orthorhombic GeS2 in Fdd2
functional: r2SCAN+rVV10
volume: 25 Å^3/atom
expt.: volume 24.82 Å³/atom (diffraction)

triclinic C20H20AsF6O4S8 in P-1, No. 2
functional: r2SCAN+rVV10
volume: 11 Å^3/atom

Fr3Hg2F9 in P-3m1
functional: r²SCAN
volume: 21 Å^3/atom

KHCO3 in P21/c
functional: r2SCAN+rVV10
volume: 12 Å^3/atom
expt.: volume 12.80 Å³/atom (diffraction)

rhombohedral RbNaLiP in R3m, No. 160
functional: r2SCAN+rVV10
volume: 28 Å^3/atom

orthorhombic MgIr5Zn6 in Immm, No. 71
functional: r²SCAN
volume: 14 Å^3/atom

trigonal Ca2RhC2 in P-3m1, No. 164
functional: r²SCAN
volume: 18 Å^3/atom

orthorhombic CuMg2F6 in Cmce, No. 64
functional: r2SCAN+U
volume: 11 Å^3/atom

tetragonal Tl4Mg3Cl10 in I4/mmm, No. 139
functional: r2SCAN+rVV10
volume: 25 Å^3/atom

CuS2O6F2 in P-1
functional: r2SCAN+U+rVV10
volume: 13 Å^3/atom

monoclinic Li2SrNpCl8 in P2/m, No. 10
functional: r2SCAN+rVV10
volume: 26 Å^3/atom

monoclinic FeCo2 in P2/m, No. 10
functional: r²SCAN
volume: 11 Å^3/atom

rhombohedral TlPuCl6 in R-3, No. 148
functional: r2SCAN+U
volume: 32 Å^3/atom

Sc5Pd4Si6 in Immm
functional: r²SCAN
volume: 17 Å^3/atom
expt.: volume 16.50 Å³/atom (293 K, diffraction)

tetragonal IrPdZnSn in I-4m2, No. 119
functional: r²SCAN
volume: 16 Å^3/atom

monoclinic Li4GeTcO6 in C2, No. 5
functional: r²SCAN
volume: 9 Å^3/atom

tetragonal Ba4AgAu in P4/mmm, No. 123
functional: r²SCAN
volume: 43 Å^3/atom

orthorhombic TlIO2Cl2 in Cmcm, No. 63
functional: r2SCAN+rVV10
volume: 25 Å^3/atom

Ba2SiAsP in Pmmn
functional: r2SCAN+rVV10
volume: 30 Å^3/atom

tetragonal La2Co3RuAs4 in P-4m2, No. 115
functional: r²SCAN
volume: 17 Å^3/atom

orthorhombic SrMg2Ag3 in Cmcm, No. 63
functional: r²SCAN
volume: 24 Å^3/atom

monoclinic AgCo5Se8 in Cm, No. 8
functional: r²SCAN
volume: 18 Å^3/atom

Fe2Pt9Zn in P4/mmm
functional: r²SCAN
volume: 15 Å^3/atom

tetragonal Ca2LaSn in P4/mmm, No. 123
functional: r²SCAN
volume: 32 Å^3/atom